Computed values

ordered Zr0.5Ti0.5Ge0.5Si1.5 [#5] was studied in MACE-MPA-0 (machine-learned potential), where its volume per atom equals 15.7 A^3/atom.
Within r2SCAN, SnCdS2 [#164] is found to have a volume per atom of 22.8 A^3/atom.
ordered Mg0.5Hg0.25Zn0.25S [#121] was studied in SCAN+rVV10, where its volume per atom equals 22.2 A^3/atom.
Ba2PrSbO6 [#148] was studied in r2SCAN, where its volume per atom equals 15.8 A^3/atom.
Ni2ZnSn4 [#12] was studied in r2SCAN, where its volume per atom equals 19.4 A^3/atom.
Cu2CdSiS4 [#121] was studied in PBEsol, where its volume per atom equals 18.6 A^3/atom. Measurements on Cu2CdSiS4 (Pmn21) find a volume of 19.24 Å³/atom (diffraction).
Within mBEEF, BaMg2Au3 [P4/mmm] is found to have a volume per atom of 21.2 A^3/atom.
Within PET-MAD-S 1.6 (machine-learned potential), InSnSb [#160] is found to have a volume per atom of 30.3 A^3/atom.
Cs2AgAuBr6 [I4/mmm] was studied in optB88-vdW, where its volume per atom equals 32.1 A^3/atom.
Y2PtTe [R-3m] was studied in PET-MAD-S 1.6 (machine-learned potential), where its volume per atom equals 27.4 A^3/atom.
NbNiCuAl [#119] was studied in r2SCAN, where its volume per atom equals 13.5 A^3/atom.
Within r2SCAN, Nb5V3Pd [#44] is found to have a volume per atom of 16.1 A^3/atom.
MgCu2In [#194] was studied in r2SCAN+D3(BJ)-ATM, where its volume per atom equals 16.2 A^3/atom.
Hf2CrN3 [#71] was studied in PET-OMat-S (machine-learned potential), where its volume per atom equals 10.9 A^3/atom.
ordered Cs2Zn0.5Cd0.5SbH [#6] was studied in PET-OMat-S (machine-learned potential), where its volume per atom equals 38.9 A^3/atom.
BaAgCuAs2 [#129] was studied in HSE03, where its volume per atom equals 21.6 A^3/atom.
AsSBr [P21/m] was studied in LDA, where its volume per atom equals 23.7 A^3/atom.
Within EAM (force field), Co2PtNi8 [#12] is found to have a volume per atom of 11.1 A^3/atom.
CoMg4 [#221] was studied in rVV10, where its volume per atom equals 22.4 A^3/atom.
MgZn2Cd3S2Se4 [Cm] was studied in PBEsol, where its volume per atom equals 24.7 A^3/atom.
HfZr3SiC2 [Cmcm] was studied in PBEsol, where its volume per atom equals 15.6 A^3/atom.
Ba4Ca5Se3Te6 [#5] was studied in PBEsol, where its volume per atom equals 33.8 A^3/atom.
La2In [#62] was studied in SevenNet-0 (machine-learned potential), where its volume per atom equals 32.8 A^3/atom.
Pd3Te [I-4] was studied in MACE-MPA-0 (machine-learned potential), where its volume per atom equals 17.7 A^3/atom.
Within PET-OMAD-S (machine-learned potential), Ca3AuSn3Ge2 [#189] is found to have a volume per atom of 23.9 A^3/atom.
Sb2Te3Se2 [Cm] was studied in LDA, where its volume per atom equals 29.6 A^3/atom.
MgCd2O3 [Cmc21] was studied in r2SCAN+D3(BJ), where its volume per atom equals 14.4 A^3/atom.
Within PBEsol, Ga3Al2N2SbP2 [#8] is found to have a volume per atom of 17.0 A^3/atom.
ordered Zr0.5Ti0.5CoGe [#31] was studied in PBEsol, where its volume per atom equals 14.2 A^3/atom.
Within r2SCAN, ordered AlP0.75As0.25 [#156] is found to have a volume per atom of 21.1 A^3/atom.
Ag2NiAu [#65] was studied in HISS, where its volume per atom equals 15.7 A^3/atom.
Cr4AlTe8 [F-43m] was studied in MACE-MPA-0 (machine-learned potential), where its volume per atom equals 28.1 A^3/atom.